DFT results

According to r2SCAN+rVV10, Bi3Ca5 (No. 193) has a formation energy from the elements of -1.04 eV atom⁻¹. At the r2SCANh level, Ba4NaS4Si (No. 82) shows a theoretical smallest direct gap of 2.06 eV, a theoretical band gap with SOC of 2.01 eV, a D_calc of 3.82 g cm⁻³ and an E_compound − E_competing phases of 48 meV/atom. According to r2SCAN meta-GGA, PtSi6Y2 (No. 64) has a total magnetic moment per atom of 0.00 μB per atom. According to r2SCAN+rVV10, a (111)-oriented Ag2SeTe2 surface (No. 166) has a γ_surf of 0.41 J m⁻². At the r2SCAN meta-GGA level, Pd2PtRh4 (No. 166) shows a D_calc of 13.61 g cm⁻³, an E_compound − E_competing phases of 37 meV/atom, a cohesive energy of the solid of 5.07 eV atom⁻¹ and a total density of states (TDOS) at EF of 1.56 per eV per atom. According to HSE06 hybrid DFT, NaO6PaSrZr (No. 4) has a theoretical smallest direct gap of 5.49 eV and a theoretical band gap with SOC of 5.13 eV. According to r2SCAN meta-GGA, LaSiBO5 (P31) has an atomic volume of 11.5 Å3/atom. In the lab, it shows a volume of 11.33 Å³/atom (diffraction). At the r2SCAN meta-GGA level, Sr2Ca4OF10 (R-3m) shows a D_calc of 3.70 g cm⁻³ and a cohesive energy of the solid of 5.45 eV atom⁻¹.